DFT results

When tetragonal germanium ditelluride [I-42d] is calculated with a search for surface states (r²SCAN+rVV10) (remark: a narrow gap among heavy atoms, without spin-orbit coupling), the computed in-gap extent of unoccupied surface states below the bulk CBM is 0.00 eV, the computed extent of occupied surface states into the band gap is 0.00 eV and the computed energy range of the band gap covered by surface states is 0.00 eV.
When a vacant O site in liberite (lithium beryllium silicate) is calculated with the study of a defect in HSE06 (with r²SCAN's lattice and size correction), the depth of the defect donor level from the conduction band edge (HSE06 hybrid functional) is 4.51 eV, the HSE06 defect acceptor level above the VBM is 7.77 eV and the HSE06 depth of the defect's deepest level from the nearer band edge is 3.54 eV.
We ran r²SCAN+rVV10 on Ag in an interstitial position in tetragonal CdZnTe₂ [P-4m2] and found that its single-atom silver binding energy in the host is -1.99 eV, its change in cell volume induced by one extra silver atom is 17.9 Å³ and its difference in total cell magnetic moment (with minus without one interstitial Ag atom) is 0.00 μ_B.
When trigonal Na₂Al₂O(BO₃)₂(0001) surface [P-31c] is calculated with DFT-r2SCAN, the ionization potential is 5.50 eV.
When bcc sodium is calculated with DFT-r2SCAN, the V/N is 37.7 Å3/atom. In the lab, it shows a volume of 37.98 Å³/atom (78 K, diffraction).
We ran DFT-r2SCAN on tetragonal sodium erbium fluoride [I4₁/amd] and found that its shear modulus μ is 39 GPa and its Young modulus is 102 GPa.
When Ba3Sr4O7 [R-3m] is calculated with DFT-r2SCAN, the incompressibility is 85 GPa.
When orthorhombic Mg₃In₂Ge₃(1 0 0) surface [Pnma] (another cut of the same face) is calculated with DFT-PBEsol, the E_vac − E_F is 4.27 eV.
We ran DFT-r2SCAN on orthorhombic FeCo₅(1 3 1) surface [Cmmm] and found that its E_vac − E_F is 5.06 eV.
We ran DFT-r2SCAN on monoclinic CuZn₃InS₅(4 0 -1) surface [Cm] (remark: may be polar) and found that its surface formation energy is 0.65 J m-2.
When Sr3CaHf4O12 [P4/mmm] is calculated with DFT-HSE06, the computed band gap is 5.34 eV.
We ran DFT-HSE06 on triclinic Na₄SeO₅ [P-1] and found that its computed band gap is 3.38 eV.
When rhombohedral Pt₉Ag₁₇Sn [R3m] is calculated with DFT-r2SCAN, the formation energy per atom is -0.06 eV atom⁻¹.
When monoclinic barium diselenite [P2₁/c] is calculated with an estimate of Ce³⁺'s light (PBEsol ΔSCF and a learned potential's force constants), the estimated ΔE_Stokes(Ce³⁺) is 0.74 eV and the predicted full width at half maximum of each of the two Ce³⁺ emission sub-bands at 300 K is 350 meV.
We ran DFT-r2SCAN on hexagonal LaAu₂ [P6/mmm] and found that its shear modulus μ is 16 GPa and its Young modulus is 45 GPa.
We ran r²SCAN+rVV10 on orthorhombic Sc₄GeS₂ [Cmcm] and found that its formation energy per atom is -1.56 eV atom⁻¹.
When tetragonal Nb₅Se₄ [I4/m] is calculated with r²SCAN+rVV10, the V/N is 18.7 Å3/atom.
We ran r²SCAN+rVV10 on orthorhombic TaIrSi(2 1 0) surface [Pnma] and found that its E_vac − E_F is 4.81 eV.
We ran r²SCAN+rVV10 on tetragonal Cu₁₆Cd₈TiSn₇Te₃₂ [I-42m] and found that its formation energy per atom is -0.26 eV atom⁻¹.
We ran DFT-r2SCAN on orthorhombic Y₂Pd₅Cu₅ [Pmmm] and found that its E_surf for the lowest-energy termination of the most easily formed face is 1.48 J m-2.
We ran r²SCANh on triclinic YGa₃₁O₄₈ [P1] and found that its computed band gap is 4.19 eV.
We ran DFT-HSE06 on monoclinic Ga₃SiCN₃ [Pm] and found that its computed minimum direct energy gap is 3.89 eV.
We ran DFT-r2SCAN on monoclinic Ba₅CaTa₃₆O₉₆ [C2] and found that its theoretical density is 8.09 g/cm3, its E_hull (compound itself excluded from the hull) is 11 meV per atom and its cohesive energy is 7.30 eV atom⁻¹.
When cubic Mn₂Co₂₁B₆(1 1 0) surface [Fm-3m] is calculated with DFT-r2SCAN, the surface formation energy is 2.55 J m-2.
When Ga2Te5 [I4/m] is calculated with DFT-r2SCAN, the V/N is 32.9 Å3/atom.
When hexagonal Ca₃La₃(BO₃)₅ [P6₃mc] is calculated with DFT-r2SCAN, the shear modulus μ is 61 GPa and the Young modulus is 156 GPa.
When rhombohedral ScInTe₃ [R3m] is calculated with rev-vdW-DF2, the theoretical density is 5.39 g/cm3 and the E_hull (compound itself excluded from the hull) is 24 meV per atom.
When Br in an interstitial position in rhombohedral Sr₇Nb₆O₂₁ [R-3] is calculated with DFT-r2SCAN, the change in cell volume induced by one extra bromine atom is 88.9 Å³ and the difference in total cell magnetic moment (with minus without one interstitial Br atom) is 0.00 μ_B.
We ran DFT-r2SCAN on tetragonal Fe₅Pd₇(1 1 2) surface [P4/mmm] and found that its surface formation energy is 1.83 J m-2.
When monoclinic Gd₃SbO₃ [C2/m] is calculated with DFT-HSE06, the computed minimum direct energy gap is 1.21 eV.
We ran DFT-r2SCAN on trigonal TiCr₃Ge₂C₂ [P3m1] (remark: the magnetic order is undecided) and found that its magnetization M is 0.23 Bohr magnetons per atom.
When monoclinic SiPN₃ [Cc] is calculated with DFT-r2SCAN, the formation energy per atom is -0.81 eV atom⁻¹.